DFT results

A-type Y2O3 [P-3m1], sheared by +5.4% between the [0001] and [11-20] axes by r²SCAN → theoretical E_gap 4.64 eV; vs experiment: unstrained Y2O3 (cubic, Ia-3): band gap 5.6 eV
Ge2SeTe [R3m], +3% biaxial strain in the (0001) plane by LDA → volume per atom 25.9 Å³/atom
tetragonal K2RuO2Cl4 [I4/mmm] by r²SCAN (remark: doubtful) → hole effective mass m_h* harmonically averaged over directions 2.772 m0
cubic MgScNiCu [F-43m] by r²SCAN → volume per atom 15.3 Å³/atom
rhombohedral Mo2TiTe6 [R-3] by BEEF-vdW → volume per atom 27.5 Å³/atom
beta-Ga2O3 [C2/m] by r²SCAN → lowest zone-center optical phonon frequency (negative if imaginary) 111.3 cm-1, orientationally averaged electronic relative permittivity ε_r,∞ 3.773, polarization-averaged long-wavelength refractive index 1.942; vs experiment: electronic permittivity 3.7 (square of refractive index), refractive index 1.95 (β, at 589 nm)
CuAl3 [C2/c] by HSE06 → theoretical E_gap 0.00 eV
NbS [P-6m2], -2% biaxial strain in the (10-10) plane by r²SCAN → c lattice constant 3.248 angstrom, crystallographic density D_x 6.794 g/cm^3, avg. NN distance r_NN 2.497 angstrom, d_min(S–first shell) 2.497 angstrom, longest S–neighbour distance in the first coordination sphere 2.512 angstrom, out-of-plane strain ε_⊥ for the (10-10) orientation 1.724 %; vs experiment: unstrained NbS (WC type, P-6m2): a = 3.32, c = 3.23 Å (S-poor, in equilibrium with Nb, X-ray powder diffraction)
orthorhombic TlPSSe2 [Immm] by HSE06 → crystallographic density D_x 4.822 g/cm^3, avg. NN distance r_NN 2.394 angstrom, unit-cell parameter a 7.374 angstrom, b-axis lattice constant 8.526 angstrom, c lattice constant 9.319 angstrom, average of the 10 shortest interatomic distances from the Tl site 3.664 angstrom
CsAuCaTe2 [Cmme] by HSE06 → crystallographic density D_x 5.019 g/cm^3, avg. NN distance r_NN 2.946 angstrom, unit-cell parameter a 7.899 angstrom, b-axis lattice constant 17.01 angstrom, c lattice constant 6.157 angstrom, average of the 4 shortest interatomic distances from the Ca site 3.106 angstrom
tetragonal Ti2As [P4/nmm] by RPA@r2SCAN → ΔE_f -0.85 eV/atom
orthorhombic Nb5Cr [Cmmm] by SevenNet-l3i5 (machine-learned potential) (remark: without LO-TO splitting) → highest-frequency Γ mode without LO–TO splitting 248 cm-1
trigonal HfTa2S4Se2 [P-3m1] by r2SCAN+rVV10 → crystallographic density D_x 7.158 g/cm^3, avg. NN distance r_NN 2.519 angstrom, unit-cell parameter a 3.496 angstrom, c lattice constant 18.11 angstrom, average of the 6 shortest interatomic distances from the Ta site 2.543 angstrom
trigonal HgCd2S2Te [P3m1] by Stillinger-Weber (force field) → bulk modulus B 54 GPa
trigonal SrMgPt2Si2 [P-3m1] by GGA-PBEsol → basal-plane ρλ 9.345 10⁻¹⁶ Ω m², ρ_0 × λ (∥ c) 75.30 10⁻¹⁶ Ω m², Voigt-Reuss-Hill Poisson ratio ν_VRH 0.306, longitudinal wave speed c_L in a polycrystal 4.369 km s⁻¹, polycrystalline transverse sound velocity 2.308 km s⁻¹, θ_D from elastic constants 288.5 K
trigonal Hf2ZrSe4Te2 [P3m1], at p = 1 GPa by rVV10 → volume per atom 26.9 Å³/atom
SrCuSb [P-6m2] by r²SCAN → ΔE_f -0.80 eV/atom
tetragonal Na2AlGaTe4 [I-42m] by SevenNet-l3i5+D3(BJ) (machine-learned potential) → lowest zone-center optical phonon frequency (negative if imaginary) 52.30 cm-1
orthorhombic CoCuAg8 [Cmmm], in the CoCuPt8 lattice by r2SCAN+rVV10 → magnetic moment per atom 0.19 μB/atom
orthorhombic CaSO4 [Cmcm] by PET-OMAD-S (machine-learned potential) → volume per atom 13.9 Å³/atom; vs experiment: volume 12.71 Å³/atom (diffraction)
monoclinic Ba2AgAuO4 [C2/m], in the Sr2AgAuO4 lattice by r²SCAN → theoretical minimum direct energy gap 1.704 eV
orthorhombic Li3Co4Ni2Ge3 [Imm2] by PET-OMat-S (machine-learned potential) → polycrystalline transverse sound velocity 3.281 km s⁻¹, θ_D from elastic constants 487.4 K
NbRhCu4 [F-43m], at 3 GPa by r²SCAN → DOS within ~0.2 eV of E_F 0.290 states/eV per atom
SnGe6Si [P3m1] by GFN1-xTB (tight binding) → volume per atom 24.9 Å³/atom
hcp Au [P63/mmc], -1% uniaxial strain along [11-20] by r²SCAN → lowest zone-center optical phonon frequency (negative if imaginary) 32.07 cm-1
rhombohedral Ti3RuCN3 [R3m] by GGA-PBEsol (remark: doubtful: the cell is unstable against strain in DFT) → elastic stiffness c11 411.5 GPa, elastic stiffness c12 204.3 GPa, elastic stiffness c13 167.7 GPa, elastic stiffness c33 373.2 GPa, elastic stiffness c44 -32.20 GPa
Ca2TeO [P4/mmm] by DD-RSH-CAM → theoretical E_gap 2.99 eV
tetragonal Be2ZnHgS4 [P-42m] by PET-OMat-S (machine-learned potential) (remark: without LO-TO splitting) → highest-frequency Γ mode without LO–TO splitting 527 cm-1
InGa2Sb3 [Imm2] by PET-OMat-S (machine-learned potential) → lowest zone-center optical phonon frequency (negative if imaginary) 43.68 cm-1, directionally averaged lattice thermal conductivity κ_L at 300 K 10.42 W/(m K), mean phonon thermal conductivity κ_ph at 300 K, excluding phonon-isotope scattering 10.50 W/(m K)
trigonal TiW5Al2C4 [P3m1] by optB88-vdW (remark: doubtful: it includes the strain energy of another functional's geometry) → ΔE_f -0.08 eV/atom
trigonal Rh2Al2Sn [P-3m1], in the Rh2In2Sn lattice by r²SCAN → lowest zone-center optical phonon frequency (negative if imaginary) 101.0 cm-1
cubic Ba2RhTaO6 [Fm-3m] by PBEsol+DMFT → highest long-lived on-site d-electron moment in the paramagnetic (PM) phase 0.020 μ_B, largest instantaneous d-shell magnetic moment 1.016 μ_B